First-principles data

r2SCAN+U run on lutetium tantalate in I4_1/a finished: theoretical minimum direct energy gap = 4.98 eV
DFT-r2SCAN run on CaSc2Hf2N5 in C2/m, (31-2)-oriented surface finished: work function φ = 2.00 eV
r2SCAN+rVV10 run on gallium arsenide in Pnma, (100)-oriented surface finished: E_surf = 0.43 J/m2; vs experimental value: GaAs (F-43m): surface energy 0.73 J/m² (single crystal, (110) face, indentation bend fracture)
DFT-r2SCAN run on RbK3Cu12Se8 in R-3m finished: net magnetization = 0.00 μB per atom
r2SCAN+U run on MnInO(BO3) in Pnma finished: net magnetization = 0.00 μB per atom
DFT-r2SCAN run on Cu3As in P63cm finished: V/N = 13.3 Å3/atom; vs experimental value: Cu3As (P-3c1): volume 13.48 Å³/atom (diffraction)
DFT-r2SCAN run on BaSrScGaSnO3 in P4/nmm, (101)-oriented surface finished: work function φ = 2.81 eV
r2SCAN+rVV10 run on Pt5Ge in P-3m1, (02-21)-oriented surface finished: work function φ = 5.49 eV
DFT-r2SCAN run on Zn4In8Se15S in P3m1 finished: rigidity modulus = 16 GPa, E-modulus = 42 GPa
DFT-HSE06 run on Na4PbMgIn2Se2S6 in P2/m finished: theoretical minimum direct energy gap = 0.86 eV, theoretical Eg (with SOC) = 0.40 eV
DFT-r2SCAN run on CoAl6Ge2 in P-62m finished: rigidity modulus = 57 GPa, E-modulus = 142 GPa
DFT-r2SCAN run on Cu3MoAsSe3 in R3m, (10-11)-oriented surface (remark: may be polar) finished: E_surf = 0.59 J/m2
r2SCAN+rVV10 run on TlAgCd2S4 in P2221 finished: net magnetization = 0.00 μB per atom
DFT-r2SCAN run on CaPtCu4 in P-6m2, (20-21)-oriented surface finished: E_surf = 1.41 J/m2
DFT-r2SCAN run on Ta2Ge3Si in P3112, (11-20) surface finished: E_surf = 1.68 J/m2
r2SCAN+rVV10 run on Mg6GeSe8 in Fm-3m finished: E_form = -1.20 eV/atom